{"formula": "beta-ZrLi2Cl6", "xc": "r²SCAN", "computed smallest direct gap [eV]": 4.08}
{"formula": "tetragonal silver indium selenide AgIn5Se8", "sg": "P-42m", "observed": "band gap 1.1 eV (polycrystal, UV-vis absorption edge)", "xc": "HSE06", "computed smallest direct gap [eV]": 1.28}
{"formula": "orthorhombic cesium copper zinc sulfide CsCuZnS2", "sg": "Cmme", "xc": "r²SCAN", "computed smallest direct gap [eV]": 2.38}
{"formula": "Cs2Ta3I6Cl3", "sg": "C2/m", "xc": "HSE06", "computed smallest direct gap [eV]": 1.74, "computed band gap in the presence of spin-orbit coupling [eV]": 1.63}
{"formula": "rhombohedral InSCl", "sg": "R3m", "xc": "r2SCAN+rVV10", "computed smallest direct gap [eV]": 2.84}
{"formula": "trigonal sodium hafnium rhenium hydride NaHfReH6", "sg": "P3m1", "xc": "HSE06", "computed smallest direct gap [eV]": 2.56}
{"formula": "orthorhombic CrFeI2F2", "sg": "Pmna", "xc": "r2SCAN+U", "computed smallest direct gap [eV]": 1.21}
{"formula": "monoclinic silver iron chromium oxide Ag2FeCrO4", "sg": "P2/m", "xc": "r²SCAN", "computed smallest direct gap [eV]": 1.00}
{"formula": "Rb2WS4", "sg": "P21/m", "xc": "HSE06", "computed smallest direct gap [eV]": 3.08}
{"formula": "cubic praseodymium thulium fluoride PrTmF6", "sg": "Fm-3m", "xc": "PBE", "remark": "4f levels left out", "computed smallest direct gap [eV]": 7.00}
{"formula": "cubic Cs-Pb compound CsPb6", "sg": "Fm-3", "xc": "HSE06", "computed smallest direct gap [eV]": 1.47}
{"formula": "monoclinic calcium manganese indium oxide CaMnInO4", "sg": "C2", "xc": "r²SCAN", "computed smallest direct gap [eV]": 1.32}
{"formula": "monoclinic titanium tin selenide Ti5Sn2Se12", "sg": "C2/m", "xc": "HSE06", "computed smallest direct gap [eV]": 0.44}
{"formula": "hexagonal lithium oxide Li2O2", "sg": "P-62m", "observed": "Li2O2 (P63/mmc): optical gap 3.0 eV (powder, 295 K, UV/Vis diffuse reflectance)", "xc": "HSE06", "computed smallest direct gap [eV]": 5.20}
{"formula": "guyanaite (CrO2H)", "sg": "Pmn21", "xc": "HSE06", "computed smallest direct gap [eV]": 4.59}
{"formula": "diaspore-type GaO2H", "observed": "GaO2H (Pnma): band gap 4.9 eV (nanostructure, UV-vis absorption)", "xc": "r²SCAN", "computed smallest direct gap [eV]": 4.38}
{"formula": "orthorhombic cobalt iron oxide Co2FeO4", "sg": "Imma", "xc": "r²SCAN", "computed smallest direct gap [eV]": 0.63}
{"formula": "tetragonal cesium thallium fluoride CsTl4F5", "sg": "I4/mmm", "xc": "PBE", "computed smallest direct gap [eV]": 2.87}
{"formula": "tetragonal rubidium magnesium phosphide RbMgP", "sg": "P4/nmm", "xc": "HSE06", "computed smallest direct gap [eV]": 2.35, "ρ_calc [g/cm³]": 2.91, "decomposition energy (negative if stable) [meV atom⁻¹]": -103}
{"formula": "hexagonal lithium barium antimonide LiBaSb", "sg": "P63/mmc", "xc": "HSEsol", "computed smallest direct gap [eV]": 1.35, "computed band gap in the presence of spin-orbit coupling [eV]": 0.95, "ρ_calc [g/cm³]": 4.76, "decomposition energy (negative if stable) [meV atom⁻¹]": -67}
{"formula": "NaZnSb", "sg": "P4/nmm", "xc": "HSE06", "computed smallest direct gap [eV]": 0.06}
{"formula": "rhombohedral rubidium lanthanum sulfide RbLaS2", "sg": "R-3m", "xc": "HSEsol", "computed smallest direct gap [eV]": 2.00, "ρ_calc [g/cm³]": 3.31, "decomposition energy (negative if stable) [meV atom⁻¹]": 285}
{"formula": "orthorhombic Zn4TlAsSe4", "sg": "Imm2", "xc": "HSE06", "computed smallest direct gap [eV]": 1.07}
{"formula": "tetragonal cesium lutetium sulfide CsLuS2", "sg": "I-42d", "xc": "HSE06", "computed smallest direct gap [eV]": 4.07, "ρ_calc [g/cm³]": 4.19, "decomposition energy (negative if stable) [meV atom⁻¹]": 160}
{"formula": "tetragonal strontium lanthanum chromium oxide SrLaCrO4", "sg": "I4mm", "xc": "r²SCAN", "computed smallest direct gap [eV]": 2.30}
{"formula": "tetragonal barium lead magnesium fluoride BaPb2MgF8", "sg": "P4mm", "xc": "HSE06", "computed smallest direct gap [eV]": 5.98, "ρ_calc [g/cm³]": 6.54, "decomposition energy (negative if stable) [meV atom⁻¹]": 17}
{"formula": "cubic Cs-Tl-Bi compound Cs2TlBi", "sg": "Fm-3m", "xc": "PBE", "computed smallest direct gap [eV]": 0.60}
{"formula": "tetragonal barium titanium oxide Ba2TiO4", "sg": "I4/mmm", "xc": "HSE06", "computed smallest direct gap [eV]": 3.48}
{"formula": "zinc-blende CoSe", "xc": "HSE06", "computed smallest direct gap [eV]": 2.80}
{"formula": "Rb2Lu3SbS4", "sg": "R-3m", "xc": "HSE06", "computed smallest direct gap [eV]": 1.55}
{"formula": "trigonal CoSrGe2O6", "sg": "P-31m", "xc": "r2SCAN+U", "computed smallest direct gap [eV]": 3.22}
{"formula": "hexagonal titanium iridium phosphide TiIrP", "sg": "P63mc", "xc": "HSE06", "computed smallest direct gap [eV]": 0.43}